compound	symmetry	system	functional	result	lab value
RbLiCd3O4	Cm	-	HSE06	calculated smallest valence-to-conduction band gap at the same k-point 2.089 eV	-
Li2ScYSe4	P2/m	-	HSE06	calculated smallest valence-to-conduction band gap at the same k-point 2.272 eV	-
LaAgOSe	P4/nmm	+1% uniaxial strain along [001]	HSE06	calculated smallest valence-to-conduction band gap at the same k-point 2.155 eV; elastic strain energy 0.394 meV atom⁻¹; uniaxial stress (tension positive) 0.636 GPa	-
YAgF4	P4/mmm	-	PBE0-1/3	calculated smallest valence-to-conduction band gap at the same k-point 6.495 eV; median optical transition energy E_med 15.88 eV	-
InAlP2	P-4m2	under 0.5 GPa	HSE06	calculated smallest valence-to-conduction band gap at the same k-point 2.123 eV	Al0.5In0.5P (alloy, F-43m): smallest direct gap 2.69 eV (film, 5 K)
CaLaAgS3	P21/m	-	HSE06	calculated smallest valence-to-conduction band gap at the same k-point 2.174 eV	-
Sr6SiGeO2	Imm2	under 1.5 GPa	r²SCAN	calculated smallest valence-to-conduction band gap at the same k-point 0.376 eV	-
MgAl2Se4	I-4	-	GW (G₀W₀@r2SCAN)	calculated smallest valence-to-conduction band gap at the same k-point 4.439 eV	-